DFT results

[PBE] monoclinic CsH2PO4 in P21/m, +1.5% biaxial strain parallel to (001): a = 5.028 Å, cell length b = 6.548 Å, lattice parameter c = 7.915 Å, density = 3.054 g/cc, average nearest-neighbor distance = 1.486 Å, minimum distance from O to its nearest neighbors = 1.014 Å [experiment: CsH2PO4 (P21/m): a = 7.912, b = 6.383, c = 4.882 Å (295 K, on the paper's own axes); unstrained CsH2PO4 (monoclinic, P21/m): density = 3.2 g/cm³]
[PBE] WPdSi in Pnma: a = 6.517 Å, cell length b = 3.641 Å, lattice parameter c = 7.463 Å, density = 11.94 g/cc, average nearest-neighbor distance = 2.447 Å, minimum distance from W to its nearest neighbors = 2.631 Å
[PBE] YScSi2O7 in C2, +1% biaxial strain parallel to (001): a = 6.818 Å, cell length b = 8.864 Å, lattice parameter c = 4.692 Å, density = 3.619 g/cc, average nearest-neighbor distance = 1.744 Å, minimum distance from Si to its nearest neighbors = 1.640 Å
[PBEsol] PtPdSi2 in Pmn21, -1% uniaxial strain parallel to [100]: a = 3.524 Å, cell length b = 5.565 Å, lattice parameter c = 5.992 Å, density = 10.11 g/cc, average nearest-neighbor distance = 2.425 Å, minimum distance from Pt to its nearest neighbors = 2.433 Å
[rev-vdW-DF2] AlBNP in P3m1: a = 2.585 Å, lattice parameter c = 9.109 Å, density = 2.607 g/cc, average nearest-neighbor distance = 2.039 Å
[PBEsol] GaAlO3 in R3m: a = 3.087 Å, lattice parameter c = 35.27 Å, density = 4.953 g/cc, average nearest-neighbor distance = 1.902 Å, minimum distance from O to its nearest neighbors = 1.783 Å, first-shell O bond distance (max.) = 2.059 Å
[PBE] LiF2H in R-3m: a = 3.031 Å, lattice parameter c = 13.26 Å, density = 2.171 g/cc, average nearest-neighbor distance = 1.373 Å, minimum distance from Li to its nearest neighbors = 2.046 Å, first-shell Li bond distance (max.) = 2.046 Å [experiment: a = 3.003, c = 13.186 Å (CsCl2I type), density = 2.22 g/cm³]
[PBE] Sc2InGaO6 in P-3m1, -1.5% uniaxial strain along [11-20]: a = 3.422 Å, lattice parameter c = 12.60 Å, density = 4.882 g/cc, average nearest-neighbor distance = 2.078 Å, minimum distance from In to its nearest neighbors = 2.227 Å, first-shell In bond distance (max.) = 2.261 Å
[PBEsol] PtNi3 in Pmmm: a = 2.598 Å, cell length b = 3.518 Å, lattice parameter c = 5.109 Å, density = 13.20 g/cc, average nearest-neighbor distance = 2.468 Å, minimum distance from Ni to its nearest neighbors = 2.410 Å
[LDA] HfTa2TiSi4 in Pmm2: a = 2.966 Å, cell length b = 8.332 Å, lattice parameter c = 5.031 Å, density = 9.355 g/cc, average nearest-neighbor distance = 2.663 Å
[PBEsol] Ru4GeSi in P-6m2, 4 GPa: a = 4.182 Å, lattice parameter c = 5.221 Å, density = 10.61 g/cc, average nearest-neighbor distance = 2.467 Å, minimum distance from Ge to its nearest neighbors = 2.414 Å, first-shell Ge bond distance (max.) = 2.754 Å
[PBEsol] Y2TaNbO8 in C2: a = 6.959 Å, cell length b = 10.90 Å, lattice parameter c = 5.047 Å, density = 6.643 g/cc, average nearest-neighbor distance = 1.959 Å, angle β between the conventional lattice vectors a and c = 130.8 °
[PBEsol] In2Al3As4Sb in R3m, +0.8% uniaxial strain parallel to [11-20]: a = 4.201 Å, lattice parameter c = 51.30 Å, density = 4.625 g/cc, average nearest-neighbor distance = 2.509 Å, minimum distance from Al to its nearest neighbors = 2.449 Å, first-shell Al bond distance (max.) = 2.620 Å
[PBE] PdNiGe2 in Pmn21: a = 3.554 Å, cell length b = 5.629 Å, lattice parameter c = 6.098 Å, density = 8.450 g/cc, average nearest-neighbor distance = 2.440 Å, minimum distance from Pd to its nearest neighbors = 2.430 Å
[PBEsol] VMoN2 in P3m1, -1% biaxial strain parallel to (0001): a = 2.754 Å, lattice parameter c = 10.96 Å, density = 8.067 g/cc, average nearest-neighbor distance = 2.080 Å, minimum distance from V to its nearest neighbors = 2.046 Å, first-shell V bond distance (max.) = 2.074 Å
[PBEsol] In2O3 in C2/m, +0.5% uniaxial strain parallel to [001]: a = 12.09 Å, cell length b = 3.309 Å, lattice parameter c = 6.898 Å, density = 6.962 g/cc, average nearest-neighbor distance = 2.092 Å, minimum distance from In to its nearest neighbors = 2.061 Å [experiment: unstrained In2O3 (cubic, Ia-3): density = 7.18 g/cm³ (298 K)]
[PBEsol] BaAlGe in P-6m2: a = 4.335 Å, lattice parameter c = 5.066 Å, density = 4.772 g/cc, average nearest-neighbor distance = 2.855 Å [experiment: a = 4.351, c = 5.14 Å (experimental lattice constant quoted from Evans et al.)]
[PBE+D3(BJ)] W4S5Se3 in Pm: a = 5.539 Å, cell length b = 3.199 Å, lattice parameter c = 12.40 Å, density = 8.556 g/cc, average nearest-neighbor distance = 2.439 Å, angle β between the conventional lattice vectors a and c = 90.02 °
[r2SCAN] In4N3As in Pmm2: a = 3.696 Å, cell length b = 7.538 Å, lattice parameter c = 5.230 Å, density = 6.567 g/cc, average nearest-neighbor distance = 2.236 Å
[PBEsol] Nb2V2CN3 in Cmmm: a = 6.058 Å, cell length b = 8.525 Å, lattice parameter c = 3.014 Å, density = 7.291 g/cc, average nearest-neighbor distance = 2.100 Å
[PBEsol] Sr2RuSnO6 in I4/m, 2.5 GPa: a = 5.549 Å, lattice parameter c = 8.077 Å, density = 6.558 g/cc, average nearest-neighbor distance = 2.096 Å
[PBE] SmY2CrCo in Pnnm: a = 9.737 Å, cell length b = 13.21 Å, lattice parameter c = 3.762 Å
[r2SCAN] Ge2Si3 in C2/m, -2% biaxial strain parallel to (001): a = 12.69 Å, cell length b = 3.833 Å, lattice parameter c = 9.572 Å, density = 3.722 g/cc, average nearest-neighbor distance = 2.350 Å, minimum distance from Si to its nearest neighbors = 2.323 Å
[PBEsol] 9R Li in R-3m, +2% uniaxial strain along [0001]: a = 3.026 Å, lattice parameter c = 23.05 Å, density = 0.567 g/cc, average nearest-neighbor distance = 3.026 Å, minimum distance from Li to its nearest neighbors = 3.026 Å, first-shell Li bond distance (max.) = 3.101 Å [experiment: unstrained Li (9-layer polytype, R-3m): a = 3.101, c = 22.765 Å (polycrystal, 20 K, neutron powder diffraction by Berliner et al.); unstrained Li (bc cubic, Im-3m): density = 0.534 g/cm³ (293 K)]